{"compound": "TiO2 (titanium dioxide)", "space_group": "Fd-3m, cubic", "system": "+2.4% (001) biaxial strain", "method": "Buckingham (force field)", "volume per atom [A^3/atom]": 25.6, "observed": "unstrained TiO2 (P42/mnm): volume 10.41 Å³/atom (diffraction)"}
{"compound": "Sc2Pt3Si2", "space_group": "Pbam, orthorhombic", "system": "+0.75% (010) biaxial strain", "method": "DFT-PBE", "volume per atom [A^3/atom]": 16.5, "observed": "unstrained Sc2Pt3Si2 (Pbam): volume 15.87 Å³/atom (298 K, diffraction)"}
{"compound": "CuIn2O4", "space_group": "Fd-3m, cubic", "method": "MACE-MPA-0 (machine-learned potential)", "volume per atom [A^3/atom]": 13.2, "observed": "CuIn2O4 (I4/mmm): volume 13.51 Å³/atom (diffraction)"}
{"compound": "Ga2Al2N3Sb", "space_group": "Pm, monoclinic", "system": "-0.75% (001) biaxial strain", "method": "DFT (LDA)", "volume per atom [A^3/atom]": 14.2}
{"compound": "Bi2RuVO6", "space_group": "P4/mmm, tetragonal", "method": "DFT (r2SCAN)", "remark": "doubtful", "volume per atom [A^3/atom]": 12.0}
{"compound": "HgPtAs", "space_group": "P4/nmm, tetragonal", "system": "P = 1.5 GPa", "method": "MACE-MPA-0 (machine-learned potential)", "volume per atom [A^3/atom]": 19.3}
{"compound": "Zr2VRu3Si3", "space_group": "Amm2", "method": "DFT (LDA)", "remark": "doubtful", "volume per atom [A^3/atom]": 14.6}
{"compound": "ZrNb2IrSi4", "space_group": "Pm, monoclinic", "method": "PET-OMat-S (machine-learned potential)", "volume per atom [A^3/atom]": 15.7}
{"compound": "CSi3", "space_group": "P3m1, trigonal", "method": "DFT-PBE", "volume per atom [A^3/atom]": 14.9}
{"compound": "Sn2AlBiO6", "space_group": "Fm-3m, cubic", "system": "P = 6 GPa", "method": "DFT (r2SCAN)", "volume per atom [A^3/atom]": 12.2}
{"compound": "In4ScYAs5N", "space_group": "P3m1, trigonal", "method": "PET-OMat-S (machine-learned potential)", "volume per atom [A^3/atom]": 27.8}
{"compound": "SrAl2SnO6", "space_group": "I-42m, tetragonal", "system": "P = 4 GPa", "method": "PET-MAD-S 1.6 (machine-learned potential)", "volume per atom [A^3/atom]": 10.1}